Task: estimate the EAM (force field) result for Ti₅Pd₆Al (Immm) (remark: doubtful: it relaxed to a cell whose proportions differ from the given one's by over 8%).
Answer: volume per atom 16.5 Å^3/atom

Q: What does HSE06@PBE give for an atomically thin sheet of SnGeSSe (P2₁/m) (1L)?
A: The calculated minimum direct band gap is 1.819 eV.

Q: What does PBEsol give for the BeZn₂SSe₂ (100) surface (Imm2) (3.8 Å thick film)?
A: The EA is 3.01 eV.

Task: estimate the HSE06 result for the MnFe₂Ga (110) surface (Fm-3m) (6.0 Å thick film) (remark: not the ground state).
Answer: DOS within ~0.2 eV of EF 0.177 states/eV per atom, degree of spin polarisation around EF 58.05 % and maximum atom-resolved spin moment 3.723 μB

Q: What does PET-MAD-S 1.6 (machine-learned potential) give for the (100) surface of Rb2PdSSe (Cmc21) (3.7 Å film)?
A: The surface energy per unit area is 0.51 J m⁻².

Q: What does PBEsol give for the Pt₂Ni₅ (101) surface (I4/mmm) (7.9 Å thick film)?
A: The avg. NN distance rNN is 2.418 Å, the slab thickness between the outermost nuclei is 6.904 Å and the minimum interatomic distance is 2.345 Å.

Task: estimate the BEEF-vdW result for a slab model of the (10-10) surface of Ti₂Rh₃Cu (thickness ≈ 7 Å, indexed as {211} in the underlying cubic cell, Mn substituted for the outermost Cu).
Answer: vacuum work function 4.17 eV

Q: What does OFR2 give for scandium monoantimonide (P6₃/mmc) (remark: doubtful: it includes the strain energy of another functional's geometry)?
A: The formation energy per atom is -1.05 eV per atom.
Experimentally, ScSb (Fm-3m) has a formation enthalpy of -224 kJ/mol (298 K, direct synthesis calorimetry).

Q: What does PBEsol give for CsKNa₂Mg₄Bi₄ (I4mm)?
A: The D_calc is 4.788 g/cc, the avg. NN distance rNN is 3.163 Å, the unit-cell edge length a is 6.760 Å, the c is 17.47 Å, the average nearest-neighbor distance around K (CN = 9) is 3.783 Å and the average nearest-neighbor distance around Cs (CN = 9) is 3.863 Å.

Task: estimate the LDA result for the Si₃C₂Ge (010) surface (Cm) (9.3 Å thick film).
Answer: vacuum work function 4.59 eV

Task: estimate the r2SCAN result for a Ga atom occupying an In lattice site in Ir₃InAl₂ (P4/mmm) (1 out of 4).
Answer: unit-cell edge length a 2.979 Å, c 9.690 Å, average distance from the impurity site to the 14 nearest atoms 2.916 Å and ΔV/V (per-atom volumes) -1.540 %

Task: estimate the PBEsol result for an I atom occupying a Se lattice site (site 1 of 8) in a sheet of HfTa₂TiSe₈ (1 out of 32) (remark: doubtful).
Answer: vacuum work function 5.08 eV

Task: estimate the HISS+SOC result for Ga₄P₃Sb (Cm).
Answer: calculated band gap 1.31 eV

Task: estimate the vdW-DF-C09 result for the VIr₅ (100) surface (Cmmm) (5.7 Å thick film).
Answer: vacuum work function 5.04 eV

Task: estimate the r2SCAN result for HgZn₄STe₄ (R3m).
Answer: calculated band gap 0.25 eV

Q: What does SOGGA give for HfZr₄Zn₅ (P4/mmm)?
A: The DOS within ~0.2 eV of EF is 0.252 states/eV per atom.

Q: What does HSE06 give for Ca₃Zn (Pnma) (remark: doubtful: it includes the strain energy of another functional's geometry)?
A: The formation energy per atom is -0.10 eV per atom.

Q: What does r2SCAN give for the LaAuIn (001) surface (Pnma) (12.3 Å thick film)?
A: The vacuum work function is 3.01 eV.

Task: estimate the r2SCAN+D3(BJ) result for NbSe₂Br₂ (C2/m).
Answer: unit-cell edge length a 6.665 Å, unit-cell edge length b 11.70 Å and c 7.111 Å
Experimentally, it has a = 6.662, b = 11.677, c = 7.083 Å (293 K, X-ray diffraction, on the paper's own axes).

Task: estimate the r2SCAN+rVV10 result for the GeSi₂ (100) surface (P2₁/m) (d_slab = 11.0 Å, hydrogen termination).
Answer: excess energy per unit surface area vs. the bulk and free H₂ molecules 0.752 J m⁻²

Task: estimate the PBEsol result for V₄W₃Mn (P4/mmm).
Answer: volume per atom 13.5 Å^3/atom

Q: What does AM05+U give for a Lu atom occupying a Sc lattice site in ScCu₂O₄ (C2/c) (1 out of 4) (remark: doubtful: the cells may differ in a second way, such as a distortion that only some of them made, so their differences needn't come from the stated change)?
A: The DOS within ~0.4 eV of EF is 0.192 states/eV per atom, the degree of spin polarisation around EF is 47.30 % and the maximum atom-resolved spin moment is 0.548 μB.

Q: What does PBEsol give for the LaIn₃Bi₂ (001) surface (C2/c) (4.6 Å thick film)?
A: The vacuum work function is 4.16 eV.

Task: estimate the MACE-MPA-0 (machine-learned potential) result for ScGa₃Al₂N₆ (P2).
Answer: volume per atom 11.8 Å^3/atom